GeBiSbTe4, sheet by DFT (LDA) (remark: doubtful) → electron affinity 4.2 eV
HfTi4N5 [I4/m], -2.4% uniaxial strain along [100], other dimensions held by DFT (PBEsol) → density of states within about 0.2 eV of the Fermi level 0.402 states/eV per atom
MnRu2Co [Imm2], on the lattice of MnFe2Co by DFT (r2SCAN) → density of states within about 0.2 eV of the Fermi level 0.861 states/eV per atom, mean Fermi velocity 3.261 10⁵ m/s, spin polarisation near the Fermi level 8.41 %, largest spin moment on one atom 2.724 μB
Ti3Nb3Al2C4 [P3m1] by PET-OMAD-S (machine-learned potential) → volume 13 Å³ per atom
CdI2-type hafnium(IV) selenide, +1.5% biaxial strain in the (0001) plane by rev-vdW-DF2 (remark: without LO-TO splitting) → highest zone-center phonon 207 cm⁻¹
InGa3Al2N6 [P3m1] by PET-OMAD-S (machine-learned potential) → formation energy -0.8 eV per atom
Ba2TiPbO6 [Amm2] by LDA+U (remark: doubtful) → hole mass (harmonic mean over directions) 0.565 m_e
SnSiO4 [P2], -2% biaxial strain in the (001) plane by DFT (PBE) → energy relative to the unstrained cell 1.988 meV/atom, mean in-plane stress, positive in tension -1.074 GPa
Mg2CdZnO4 [C2/m], -1% biaxial strain in the (100) plane by CHGNet 0.3.0 (machine-learned potential) → volume 11 Å³ per atom
Ba4BiAsSb2O12 [I4/mmm], +1% uniaxial strain along [001] by DFT (PBEsol) → density of states within about 0.4 eV of the Fermi level 0.073 states/eV per atom, energy relative to the unstrained cell 0.749 meV/atom, uniaxial stress, positive in tension 1.802 GPa
LaVSe4 [P-6m2] by optB88-vdW (remark: doubtful) → density of states at the Fermi level 0.635 states/eV per atom
iron monosilicide (FeSi) [P213], on the lattice of RuSi by MACE-MPA-0 (machine-learned potential) → longitudinal speed of sound in a polycrystal 4.949 km/s, transverse speed of sound in a polycrystal 3.585 km/s, elastic Debye temperature 488.3 K; vs measured: unstrained FeSi (P213): Debye temperature 680 K (single crystal, from elastic constants, from measured low-temperature elastic constants)
Hg3ZnTe4 [P-4m2] by DFT (PBE) → theoretical band gap 0.0 eV
Na2LaNdO4 [I-4m2], +3% uniaxial strain along [110], other dimensions held by DFT (PBEsol) → mean distance to the nearest neighbour 2.397 Å, shortest distance from O to its first shell of neighbours 2.352 Å, longest distance from O to its first shell of neighbours 2.432 Å
CdBe4SSe4 [Imm2] by DFT (PBEsol) → density 4.525 g/cm³, mean distance to the nearest neighbour 2.236 Å, lattice constant a 3.669 Å, lattice constant b 3.695 Å, lattice constant c 26.87 Å, mean distance from the Be site to its 4 nearest neighbours 2.221 Å
chromium(III) oxide chloride (CrOCl), 2D form, +2.4% biaxial strain in its plane by DFT (r2SCAN) → magnetic moment 1.0 μB per atom
4H-GeC [P63mc], -2% biaxial strain in the (0001) plane by DFT (LDA) → energy relative to the unstrained cell 15.92 meV/atom, mean in-plane stress, positive in tension -11.60 GPa
W2Ir3Co3 [Amm2] by DFT (PBEsol) → density 17.96 g/cm³, mean distance to the nearest neighbour 2.564 Å, lattice constant a 4.245 Å, lattice constant b 5.353 Å, lattice constant c 9.125 Å, mean distance from the Ir site to its 12 nearest neighbours 2.644 Å
Sr2ZrPbO6 [Pmm2] by SevenNet-l3i5 (machine-learned potential) (remark: without LO-TO splitting) → highest zone-center phonon 674 cm⁻¹
L10 iron palladium, spins ferromagnetic by SCAN → magnetic moment 1.7 μB per atom; vs measured: FePd (disordered fcc, Fm-3m): saturation moment per atom 1.5 μB (298 K, atomically disordered)
Be2Zn2S3Se [P3m1] by DFT (PBE) → bulk modulus 74 GPa
MgZn3S4 [Pmm2], +3% biaxial strain in the (001) plane by DFT (LDA) → electron effective mass 0.18 electron masses
Sc4Ir7Co [C2/m], +0.8% uniaxial strain along [001] by DFT (r2SCAN) → density of states within about 0.4 eV of the Fermi level 0.778 states/eV per atom
Zr4CrN5 [I4/m] by DFT (PBEsol) → volume 11 Å³ per atom
CuAgAl2Se4 [I-4], -1% biaxial strain in the (001) plane by PBE0 → theoretical band gap 2.9 eV
KCu4O3 [P4/mmm] by DFT (PBEsol) (remark: without LO-TO splitting) → highest zone-center phonon 442 cm⁻¹
Bi2Sc2Se3Te3 [Cm] by MACE-MPA-0+D3(BJ) (machine-learned potential) → volume 27 Å³ per atom
CuZnO2 [R3m] by DFT (PBEsol) → formation energy -1.0 eV per atom
CaCdS2O8 [Amm2], +1.2% uniaxial strain along [100] by DFT (LDA) → electron effective mass 0.53 electron masses
Sc3TiN4 [Pm-3m], +2% uniaxial strain along [111] by SevenNet-0 (machine-learned potential) → volume 11 Å³ per atom
Zn3S2Se [P3m1], -4.5% biaxial strain in the (0001) plane by PBE+D3(BJ) → volume 20 Å³ per atom
CdZnSSe [P3m1], -1% biaxial strain in the (0001) plane by DFT (PBE) (remark: without LO-TO splitting) → highest zone-center phonon 284 cm⁻¹